Formula & Symmetry & System & measured & Method & Remark & Result \\
\hline
C2SnZr & P-4m2 & - & - & DFT (PBE) & - & E_mix (ref. ZrC and SnC, both F-43m) 100.9 meV per atom \\
N2NbTi & P3m1 & - & - & SevenNet-l3i5 (machine-learned potential) & - & ΔEf -1.10 eV per atom \\
(010) ordered NbAs0.5P0.5 surface & Pc & 14.3-Å-thick slab & - & DFT (PBE) & - & CBM depth below vacuum 3.97 eV \\
(11-20) AuBi3Ga2 surface & P6/mmm & 5.4-Å-thick slab & - & PBE+D3(BJ) & doubtful: it includes the strain energy of another functional's geometry & surface energy σ 0.53 J/m^2 \\
(11-20) Co3Fe surface & P-6m2 & 3.7-Å-thick slab & - & CHGNet 0.3.0 (machine-learned potential) & - & surface energy σ 1.83 J/m^2 \\
TiSnSe & P3m1 & (11-20) surface, 6.7 Å film & - & DFT (PBE) & doubtful: it includes the strain energy of another functional's geometry & surface energy σ 0.62 J/m^2 \\
(010) ordered Sc0.75Al0.25N surface & C2/m & 6.2-Å-thick slab & - & DFT (PBEsol) & - & mean nearest-neighbour (NN) spacing 1.980 Å; film thickness (nucleus to nucleus) 4.601 Å; minimum atomic pair distance r_min 1.884 Å \\
CGe11 & P3m1 & neutral Ge vacancy (V_Ge) (site 11 of 11), 36-atom simulation cell, C-rich chemical potentials & - & DFT (r2SCAN) & doubtful: it includes the strain energy of another functional's geometry & defect formation energy 3.14 eV \\
Ga2AsSb & P3m1 & (11-20) surface, 8.3 Å film & bulk GaAs0.5Sb0.5 (alloy, F-43m): band gap 0.81 eV & DFT (r2SCAN) & - & calculated E_gap 1.32 eV \\
AgAuMg2Zn2 & P-6m2 & - & - & DFT (PBE) & - & lattice parameter a 4.533 Å; c 5.910 Å \\
(11-20) hexagonal CdTe surface & - & 11.6-Å-thick slab & CdTe (F-43m): ionisation energy 5.8 eV & PBE+D3(BJ) & - & VBM depth below vacuum 5.36 eV \\
cubic ITl & - & - & volume 36.99 Å³/atom (diffraction) & DFT (r2SCAN) & - & mean atomic volume 38.3 Å³/atom \\
BiSbSeTe2 & R3m & S substituting for Se, 1 in 7 & - & PBE+D3(BJ) & - & energy of substitution -0.09 eV \\
orthorhombic PtSi & Pnma & (010) surface, 5.4 Å film & PtSi (Pnma): work function 5.4 eV (approximate mid-value of reported values) & DFT-LDA & - & electron work function 5.05 eV \\
Ir2RhAl3 & P-3m1 & - & - & DFT (PBE) & - & bulk elastic modulus 218 GPa \\
WO3 & P-421m & N substituting for O (next to 1 W), 8.33% N & undoped WO3 (P21/c): band gap 2.6 eV (bulk) & WC & doubtful & calculated largest Eg near the Fermi energy 0.473 eV \\